With HSE06, we obtain for AgGeTeO₆ in #15 a calculated lowest direct bandgap of 2.11 eV and a calculated energy gap including spin-orbit interaction of 2.07 eV.
With HSE06, we obtain for C12H12Br2CdN2O2 in P-1 a calculated lowest direct bandgap of 3.65 eV and a calculated energy gap including spin-orbit interaction of 3.46 eV.
Calculations on NiS₂O₆ in #146 with HSE06 yield a calculated lowest direct bandgap of 4.91 eV.
With HSE06, we obtain for BaSrBiSbO6 in R3 a calculated lowest direct bandgap of 3.99 eV, a calculated energy gap including spin-orbit interaction of 2.81 eV and a calculated minimum vertical band gap in the presence of SOC of 3.70 eV.
Calculations on Ra₂CuUS₅ in #36 with r2SCAN+rVV10 yield a calculated lowest direct bandgap of 0.31 eV and a calculated energy gap including spin-orbit interaction of 0.13 eV.
In the lab, Zn0.75Mg0.25S (alloy, P63mc) shows a band gap of 3.95 eV (film, 300 K, optical transmission). With GW (G0W0@r2SCAN), we obtain for MgZn₃S₄ in #121 a calculated lowest direct bandgap of 4.10 eV, a spectral weight of the quasiparticle peak at the VBM of 0.78, a Z factor at the conduction band edge of 0.82, a calculated energy gap including spin-orbit interaction of 4.08 eV and a calculated minimum vertical band gap in the presence of SOC of 4.08 eV.
Calculations on C22H18CuN2O18Yb2 in P-1 with r2SCAN+rVV10 yield a calculated lowest direct bandgap of 0.27 eV and a calculated energy gap including spin-orbit interaction of 0.30 eV.
With HSE06, we obtain for PaICl₆ in #2 a calculated lowest direct bandgap of 2.86 eV, a calculated energy gap including spin-orbit interaction of 2.65 eV and a calculated minimum vertical band gap in the presence of SOC of 2.69 eV.
Calculations on Ru₂ZrSi in #225 with HSE06 yield a calculated lowest direct bandgap of 1.01 eV and a calculated energy gap including spin-orbit interaction of 0.90 eV.
With HSE06, we obtain for C₉H₇FO₂S in #2 a calculated lowest direct bandgap of 5.20 eV and a calculated energy gap including spin-orbit interaction of 5.12 eV.
Calculations on BaVO(H2PO4)(PO4)·H2O in P21/c with r2SCAN+U yield a calculated lowest direct bandgap of 2.24 eV.
With r2SCAN+rVV10, we obtain for CaPu₂Br₆ in #12 a calculated lowest direct bandgap of 0.20 eV and a calculated energy gap including spin-orbit interaction of 0.00 eV.
With HSE06, we obtain for Ca3Bi2Te6 in R-3m a calculated lowest direct bandgap of 1.35 eV, a calculated energy gap including spin-orbit interaction of 0.24 eV and a calculated minimum vertical band gap in the presence of SOC of 0.24 eV.
With r2SCAN, we obtain for Ag₂NiMn₂S₆ in #12 a calculated lowest direct bandgap of 0.77 eV.
Calculations on CrSnF₄ in #15 with HSE06 yield a calculated lowest direct bandgap of 3.25 eV and a calculated energy gap including spin-orbit interaction of 2.96 eV.
Calculations on C4H6O3 in P21/c with HSE06 yield a calculated lowest direct bandgap of 7.93 eV and a calculated energy gap including spin-orbit interaction of 7.84 eV.
With HSE06, we obtain for C₁₀H₁₂CuN₈O in #2 a calculated lowest direct bandgap of 3.23 eV.
With HSE06, we obtain for AgSnIrS₃ in #63 a calculated lowest direct bandgap of 0.57 eV, a calculated energy gap including spin-orbit interaction of 0.44 eV and a calculated minimum vertical band gap in the presence of SOC of 0.60 eV.
Calculations on PaBrCl3 in C2/m with r2SCAN+rVV10 yield a calculated lowest direct bandgap of 0.88 eV and a calculated energy gap including spin-orbit interaction of 0.71 eV.
With r2SCAN, we obtain for Li₄PtCrO₆ in #5 a calculated lowest direct bandgap of 0.31 eV and a calculated energy gap including spin-orbit interaction of 0.14 eV.
With HSE06, we obtain for K₃Y₂ScS₆ in #12 a calculated lowest direct bandgap of 3.58 eV and a calculated energy gap including spin-orbit interaction of 3.08 eV.
With HSE06, we obtain for TiRuTe in #216 a calculated lowest direct bandgap of 1.96 eV, a calculated energy gap including spin-orbit interaction of 1.63 eV and a calculated minimum vertical band gap in the presence of SOC of 1.93 eV.
With HSE06, we obtain for RbMnTiCl₆ in #15 a calculated lowest direct bandgap of 2.74 eV.
With HSE06, we obtain for GaSI in #29 a calculated lowest direct bandgap of 3.22 eV, a calculated energy gap including spin-orbit interaction of 2.91 eV and a calculated minimum vertical band gap in the presence of SOC of 2.91 eV.